At the DFT-r2SCAN level, cubic Pd2MgSc (space group Fm-3m, no. 225) shows a density of 6.95 g/cm³, an energy above competing phases of -18 meV/atom, a cohesive energy of 4.32 eV/atom and a states at Fermi level of 0.57 per eV per atom.
At the r2SCAN+rVV10 level, Na2MgSnS4 (space group P2/m) shows an energy of formation of -1.2 eV per atom.
At the r2SCAN+U+rVV10 fit to orders, Monte Carlo level, tetragonal VMn2F6 (space group P42/mnm, no. 136) (transition: Néel) shows a Néel temperature by the fit to orders of 43 K.
According to r2SCAN+rVV10, rhombohedral ZnSiO6H6 (space group R3, no. 146) has a net moment of 0.0 μB per atom.
At the DFT-PBE level, tetragonal PtIr2TmB (space group P4/mmm, no. 123) shows an energy of formation of -0.7 eV per atom.
At the DFT-PBE level, orthorhombic Zr2O3 (space group Pnma, no. 62) (non-spin-polarized) shows a density of 6.74 g/cm³, a cohesive energy of 7.37 eV/atom and a states at Fermi level of 0.34 per eV per atom.
At the DFT-HSE06 level, rhombohedral SnP2Se3S3 (space group R3, no. 146) shows a calculated least direct gap of 1.46 eV.
According to DFT-r2SCAN, monoclinic NiLi2F4 (space group P2, no. 3) (remark: the magnetic order is undecided) has a largest atomic moment of 1.71 μB, a magnetisation of 0.20 T and a lead of parallel spins over the best other order of -16 meV per magnetic atom.
According to DFT-r2SCAN, monoclinic YLa4S4Cl (space group C2/m, no. 12) has an energy of formation of -2.3 eV per atom.
At the DFT-r2SCAN level, orthorhombic Sb6O13 (space group Imm2, no. 44) shows a density of 5.69 g/cm³, an energy above competing phases of 55 meV/atom and a cohesive energy of 4.16 eV/atom.
Experimentally, MgCuAl2 (Cmcm) has a volume of 16.55 Å³/atom (diffraction) and a formation enthalpy of -63.22 kJ/mol. At the DFT (LDA) level, MgCuAl2 (space group Cmcm) (compare: elements) shows a volume in LDA of 15.66 Å³ per atom and a formation energy in LDA of -0.202 eV per atom.
According to DFT-r2SCAN, Sm7Cd6Si2 (space group Cmmm) (remark: 4f moments left out; the magnetic order is undecided) has a net moment of 0.1 μB per atom.